First-principles data

compound, symmetry, method, calculated band gap E_g [eV], lab value
pyrochlore-type scandium pyrosilicate, -, HSE06, 5.67, -
Be2SnGeP4, I-4, HSE06, 1.62, -
La2OS2, P21/c, HSE06, 3.33, -
InSiTe3, P-31m, DD-RSH-CAM with spin-orbit coupling, 0.92, -
Be2CuGaTe4, I-42m, HSE06+D3, 1.53, -
tetragonal SrSnO3, I4/mcm, TASK, 3.30, SrSnO3 (Pnma): band gap = 4.16 eV
Ca2Ga2GeO7, P21, DD-r²SCANH with spin-orbit coupling, 6.68, -
LiNbO3-type magnesium metagermanate, -, HSE06, 4.64, "MgGeO3 (Pbca): optical gap = 5.68 eV (polycrystal, 295 K, diffuse reflectance)"
GaAlSb2, R3m, DD-r²SCANH with spin-orbit coupling, 0.78, -
AsCaCu, P63/mmc, r2SCAN, 0.12, -
Co4Fe, I4/m, r2SCAN, 0.00, -
Ba2Ge2Se5, Pnma, HSE06, 2.01, -